Computed values

B20 MnSi (space group P2_13, #198) | r2SCAN | net moment 0.99 μB/atom; vs expt.: saturation moment per atom = 0.2 μB (cubic B20, single crystal, SQUID magnetometry)
Cu2CoGaSe4 (space group Fmm2, #42), spiral order, spins rotating in 120° steps | AM05 | net moment 0.00 μB/atom
NiFe (space group Pm-3m) | r2SCAN | net moment 1.90 μB/atom; vs expt.: Fe0.5Ni0.5 (alloy, Fm-3m): saturation moment per atom = 1.69 μB (experimental value quoted from Swartzendruber et al.)
Fe2Pd5 (space group C2/c, #15) | r2SCAN | net moment 1.17 μB/atom
Ni2O3 (space group Ia-3) | OFR2 | net moment 0.40 μB/atom
CoNi3Cu2 (space group P-3m1) | r2SCAN | net moment 0.63 μB/atom
Ni7Pd2 (space group P-62m, #189) | BLYP | net moment 0.59 μB/atom
Mn5In (space group Cmmm), +2% uniaxial strain along [010] | r2SCAN (remark: doubtful: it relaxed to a cell whose proportions differ from the given one's by over 8%) | net moment 3.11 μB/atom
Rb2BaIrO4 (space group P-4m2, #115) | PBEsol | net moment 0.00 μB/atom
rutile VO2 (space group P4_2/mnm, #136), sheared by +1.5% between the [110] and [001] axes | vdW-DF | net moment 0.33 μB/atom
CaLaCo4As4 (space group P4/mmm, #123) | HSE12 | net moment 0.77 μB/atom
Fe4PtNi (space group Cmmm, #65), +1.6% equibiaxial strain in (001) | PBEsol | net moment 1.84 μB/atom
UCuSn (space group P63/mmc), +1% biaxial strain in the (0001) plane | PBEsol+SOC | net moment 0.76 μB/atom
Sr2ScRuO6 (space group P-1, #2) | WC | net moment 0.27 μB/atom
L12 Fe3Pt, +1.5% uniaxial strain parallel to [110] | v2-sregTM | net moment 2.20 μB/atom; vs expt.: unstrained Fe3Pt (Cu3Au type, Pm-3m): saturation moment per atom = 2.24 μB (0 K, ordered state)
Ni5Sn (space group R32, #155), FM state | HSE06 | net moment 0.50 μB/atom